Simulation summary

compound, space group, case, theory, remark, result, experiment
K3TaSe3S, Cm, -, PET-OMAD-S (machine-learned potential), -, mean atomic volume 31.7 Å³/atom, -
Lu3CuO6, P-1, uniaxially strained by +1% along [100], GGA-PBEsol, -, softest optical mode frequency at q = 0 (negative if unstable) 73.66 cm-1, -
beta-Ga2O3, C2/m, +1% uniaxial strain along [010], GFN1-xTB (tight binding), -, mean atomic volume 11.2 Å³/atom, "unstrained Ga2O3 (C2/m): volume = 10.44 Å³/atom (273 K, diffraction)"
SrRhZn, P4/nmm, -, r²SCAN, -, "bulk resistivity × MFP, c direction 38.32 10⁻¹⁶ Ω m²", -
BaAgSi3, I4mm, -, r²SCAN, -, "300 K lattice-scattering resistivity in the basal plane 15.87 μΩ-cm; ρ_c (phonon-limited, 300 K) 91.44 μΩ-cm; electron-phonon mass enhancement parameter λ 0.434; electron MFP at 300 K 9.410 nm", -
CaIn2P2, R-3m, -, r²SCAN, -, computed lowest direct bandgap 0.960 eV, -
aluminum, P6/mmm, -, r²SCAN-L, -, computed energy band gap 0.00 eV, "Al (Fm-3m): band gap = 0 eV (a metal, no gap)"
Pb4Se2STe, Cmmm, -, GGA-PBEsol, -, incompressibility 52 GPa, -
WMoRuNi, Pmmm, -, LDA, doubtful: it includes the strain energy of another functional's geometry, enthalpy of formation -0.01 eV atom⁻¹, -
Lu3InC2F4, Cm, -, HSE, -, computed lowest direct bandgap 2.322 eV, -
RuPt, P4/mmm, at the lattice parameters of FePt, r²SCAN+SOC, -, DOS within ~0.2 eV of E_F 1.260 states/eV per atom, -
RbK2ScBr6, R3, -, MACE-MPA-0 (machine-learned potential), -, incompressibility 12 GPa, -